Crystal, Symmetry, System, Method, Calculated band gap E_g [eV], observed
Li2MgZnSb2, "P-4m2, #115", -, HSE06, 1.52, -
Ti4GaSn, "C2/m, #12", -, HSE12s, 0.00, -
Mg2C, Fm-3m, +3% biaxial strain in the (001) plane, DD-r2SCANH, 1.51, -
Cu2InGaTe4, "I-4, #82", -, r2SCAN+SOC, 0.41, "Cu2InGaTe4 (alloy, I-42d): band gap 1.27 eV (film, optical absorption)"